Calculated properties

| crystal | space group | experimental value | functional | volume [Å³ per atom] |
|---|---|---|---|---|
| AlB2-type scandium diboride | - | volume 10.08 Å³/atom (diffraction) | PBEsol+SOC | 10 |
| cubic Ir1 Mg1 Ta1 Zn1 | #216 | - | DFT (PBEsol) | 15 |